Simulation summary

Formula, Space group, Case, Functional, Remark, Result, measured
CO₂, "P4₂/mnm, no. 136", at 2 GPa, LDA, -, volume per atom 11 Å3/atom, "CO2 (Pa-3) at ambient pressure: volume = 14.82 Å³/atom (150 K, diffraction)"
HgPbSe₂, "P4̄m2, no. 115", -, PBEsol, -, volume per atom 34 Å3/atom, -
tetragonal rutile VO₂, -, +0.75% shear strain between [110] and [001], PBEsol, -, N(E) within ~0.2 eV of EF 0.503 states/eV per atom; near-EF spin polarization 83.09 %; largest local spin magnetic moment μ_spin 0.800 μ_B; strain-induced change in total energy 0.228 meV atom⁻¹; shear stress 1.011 GPa, -
CsKIn₂F₆, "R3, no. 146", +1.6% biaxial strain in the (10-10) plane, r2SCAN, doubtful, hole effective mass mh* harmonically averaged over directions 1.845 m_e, -
MgAg2TeSe4, Imma, Imma order with 46% unlike pairs, WC, doubtful: it includes the strain energy of another functional's geometry, formation energy -0.3 eV per atom, -
Hf3TiC2S2, P-3m1, P-3m1 order with 5% unlike pairs, r2SCAN, -, volume per atom 14 Å3/atom, -
TaFeAs, "P6̄2m, no. 189", -, PBEsol, -, calculated bandgap 0.0 eV, -
MgB₄, "Pnma, no. 62", -, GLLB-SC, -, calculated bandgap 0.6 eV, -
AuZnI3, C2/m, -, GW (G0W0@r2SCAN), doubtful: the cell's symmetry or starting geometry may have kept it from a lower structure, calculated bandgap 2.2 eV, -
LaNiAl, "P6̄m2, no. 187", -, r2SCAN, -, N(E) within ~0.2 eV of EF 0.852 states/eV per atom; mean Fermi velocity ⟨vF⟩ 3.910 10⁵ m/s, -
hexagonal Cr₂N, -, -2.4% uniaxial strain along [0001], LDA, -, N(E) within ~0.2 eV of EF 0.989 states/eV per atom, -
elpasolite Cs₂NaYbCl₆, -, -, HSE06, doubtful, hole effective mass mh* harmonically averaged over directions 1.858 m_e, -
PtPd₅As, "P4/mmm, no. 123", +0.75% biaxial strain in the (001) plane, TM, -, N(E) within ~0.2 eV of EF 0.657 states/eV per atom; strain-induced change in total energy 1.166 meV atom⁻¹; average of the two in-plane principal stresses (tension taken as positive) 1.681 GPa, -
Sc₂AgGa₂, "P4/mbm, no. 127", -, SevenNet-l3i5 (machine-learned potential), -, arithmetic mean of the Voigt and Reuss shear moduli 29.21 GPa; Hill-averaged Young's modulus 78.15 GPa; c11 112.5 GPa; c12 60.03 GPa; c13 69.51 GPa; c33 98.88 GPa, -
In₂Ga₃P₅, "Cm, no. 8", -, GFN1-xTB (tight binding), -, frequency of the lowest Γ-point optical mode (negative values denote imaginary frequencies) 56.93 cm-1, -
Ni₆CuCo, "P4/mmm, no. 123", -, MACE-MPA-0 (machine-learned potential), without LO-TO splitting, top zone-centre optical mode 266 cm-1, -
1T-SiTe₂, -, -, rev-vdW-DF2, -, volume per atom 28 Å3/atom, -
InAuS, "R3̄m, no. 166", -, PET-OMat-S (machine-learned potential), -, frequency of the lowest Γ-point optical mode (negative values denote imaginary frequencies) -55.25 cm-1, -
Mg2ZrTaN4, Imma, Imma order with 46% unlike pairs, r2SCAN, -, formation energy -1.4 eV per atom, -
KLiCdO₂, "C2/m, no. 12", -, LDA, -, formation energy -1.6 eV per atom, -
LuMn₂Sn₂, "I4/mmm, no. 139", -, HSE06, not the ground state, calculated bandgap 0.0 eV, -
monoclinic benzene (C₆H₆), -, -1.5% biaxial strain in the (001) plane, r2SCAN+D3(BJ)-ATM, -, volume per atom 9 Å3/atom, "unstrained C6H6 (P21/c): volume = 8.51 Å³/atom (296 K, diffraction)"
K₆ZnCdH₁₀, "I4̄2m, no. 121", +2% biaxial strain in the (001) plane, PBEsol, -, volume per atom 18 Å3/atom, -
NiAgBi₄, "P4/mmm, no. 123", -, WC, -, N(E) within ~0.2 eV of EF 0.418 states/eV per atom, -